RuCuAg in No. 107 | DFT-PBEsol | unit-cell parameter a: 2.621 angstrom | lattice parameter c: 12.05 angstrom | crystallographic density Dx: 10.93 g/cc | average nearest-neighbor distance: 2.613 angstrom | shortest center-to-vertex distance in the Ag coordination polyhedron: 2.621 angstrom | longest Ag–X distance (X = first-shell neighbor): 2.860 angstrom
trigonal Se in P3221, +1% biaxial strain in the (0001) plane | PET-MAD-S 1.6+D3(BJ) (machine-learned potential) (remark: doubtful: it relaxed to a cell whose proportions differ from the given one's by over 8%) | volume: 28.1 Å^3/atom [measured: unstrained Se (P3221): volume = 27.10 Å³/atom (diffraction)]
Ba3SrO2I4 in No. 8 | MACE-MPA-0 (machine-learned potential) | volume: 36.2 Å^3/atom
HfZr in No. 187, at 4.5 GPa | DFT-PBE | lowest optical phonon frequency at Γ (imaginary shown as negative): 83.04 cm-1
Hf2Ni3Si4 in No. 64, +3% biaxial strain in the (001) plane | MACE-MPA-0 (machine-learned potential) | volume: 14.1 Å^3/atom
HfTiO4 in No. 119 | RPBE | volume: 13.3 Å^3/atom
HfZrSi2O8 in No. 82 | DFT (LDA) | volume: 9.4 Å^3/atom
Bi2Sb2S3Te3 in No. 8 | PBE+D3(BJ) | volume: 28.6 Å^3/atom
BiPSe4 in No. 63 | DFT-r2SCAN | volume: 31.2 Å^3/atom
RuPtS4 in Cmmm, at 3 GPa | DFT-PBEsol | volume: 17.1 Å^3/atom
Mg2SiGeN4 in No. 7, -0.75% biaxial strain in the (010) plane | HSE06@PBE | theoretical minimum vertical band gap: 5.063 eV
L11 CoPt | DFT-PBEsol | DOS within ~0.2 eV of EF: 1.036 states/eV per atom | Fermi velocity averaged over the Fermi surface: 4.009 10⁵ m/s | DOS spin polarization near EF: -64.12 % | maximum site-projected spin moment: 1.848 μB [measured: CoPt (CuAuI type, P4/mmm): ordered moment = 1.6 μB (for Co, atomically ordered)]
In7P4As3 in No. 8 | PET-OMAD-S (machine-learned potential) | volume: 26.6 Å^3/atom
full-Heusler MnNi2In, on the lattice of MnCu2In | MACE-MPA-0 (machine-learned potential) | polycrystalline shear modulus in the Voigt-Reuss-Hill approximation: 31.50 GPa | Young's modulus E in the Hill approximation: 84.52 GPa | C11: 102.8 GPa | C12: 81.97 GPa | C44: 63.27 GPa | Poisson's ratio (Hill): 0.342
Re3Al in No. 63 | SCAN (remark: doubtful: it includes the strain energy of another functional's geometry) | formation energy from the elements: -0.02 eV/atom
Hf3NbN4 in R-3m, -3% biaxial strain in the (0001) plane | WC | theoretical VBM–CBM gap: 0.00 eV
TaW in No. 65 | DFT-r2SCAN | DOS within ~0.2 eV of EF: 0.709 states/eV per atom | Fermi velocity averaged over the Fermi surface: 6.629 10⁵ m/s
AsGaAlSb3 in No. 44 | DFT-PBEsol | volume: 28.8 Å^3/atom
Al2SiO5 in No. 15 | MACE-MPA-0 (machine-learned potential) | total-energy difference E − E_Pnma: 97.94 meV/atom
WMo3S5Se3 in No. 6, +1% uniaxial strain along [010] | PBE+D3(BJ) | strain-induced change in total energy: 1.098 meV/atom | uniaxial normal stress (compression negative): 1.933 GPa
Pt2GeSi in No. 4 | DFT-PBEsol | crystallographic density Dx: 13.18 g/cc | average nearest-neighbor distance: 2.434 angstrom | unit-cell parameter a: 4.914 angstrom | b-axis length: 4.633 angstrom | lattice parameter c: 5.935 angstrom | cell angle beta (conventional cell): 113.7 °
MgCdZn2O4 in No. 156, -1% biaxial strain in the (11-20) plane | DFT-PBEsol | hole effective mass mh* harmonically averaged over directions: 0.620 m0 | strain-induced change in total energy: 1.393 meV/atom | mean in-plane stress σ∥ (positive = tensile): -1.557 GPa
Mg2ZnO3 in No. 164, +2% biaxial strain in the (0001) plane | DFT-PBEsol | hole effective mass mh* harmonically averaged over directions: 1.101 m0 | strain-induced change in total energy: 8.043 meV/atom | mean in-plane stress σ∥ (positive = tensile): 6.888 GPa
MgGeO3 in No. 12, +1.5% uniaxial strain along [100] | PET-MAD-S 1.6 (machine-learned potential) | strain-induced change in total energy: 1.035 meV/atom | uniaxial normal stress (compression negative): 1.918 GPa
1T-TaS2 in No. 164, +1% uniaxial strain along [1-100] | PBE+D3(BJ) (remark: without LO-TO splitting) | highest optical phonon frequency at Γ: 375 cm-1 [measured: unstrained TaS2 (2H, P63/mmc): highest zone-centre phonon = 404 cm⁻¹ (single crystal, 300 K, Raman spectroscopy)]
In3GaO6 in No. 146, -3% biaxial strain in the (0001) plane | DFT-PBEsol | volume: 11.6 Å^3/atom
In2AlSb3 in No. 21 | r²SCAN+D4 (remark: doubtful: it includes the strain energy of another functional's geometry) | relative energy vs. I-4m2 ordering: -2.797 meV/atom
Sn2Ge5Si in No. 160, -3% biaxial strain in the (0001) plane | MACE-MPA-0 (machine-learned potential) | strain-induced change in total energy: 15.27 meV/atom | mean in-plane stress σ∥ (positive = tensile): -3.244 GPa
Ca4MoCr3O12 in No. 1 | DFT-r2SCAN | maximum site-projected spin moment: 2.710 μB
Li2Ga2Se3Te in No. 156, on the lattice of In2Ga2Se3Te | DFT-HSE06 | theoretical VBM–CBM gap: 0.00 eV
TaNbW2Se8 in Pmm2 | r²SCAN+D3(BJ) | DOS within ~0.4 eV of EF: 0.333 states/eV per atom
paraelectric LiNbO3, -3% biaxial strain in the (0001) plane | DFT-PBEsol | unit-cell parameter a: 5.028 angstrom | lattice parameter c: 13.97 angstrom | crystallographic density Dx: 4.815 g/cc | average nearest-neighbor distance: 1.895 angstrom | shortest center-to-vertex distance in the Li coordination polyhedron: 1.876 angstrom | longest Li–X distance (X = first-shell neighbor): 1.876 angstrom [measured: unstrained LiNbO3 (R-3c): a = 5.138, c = 13.499 Å (diffraction); unstrained LiNbO3 (R3c): density = 4.644 g/cm³ (single crystal, congruent composition)]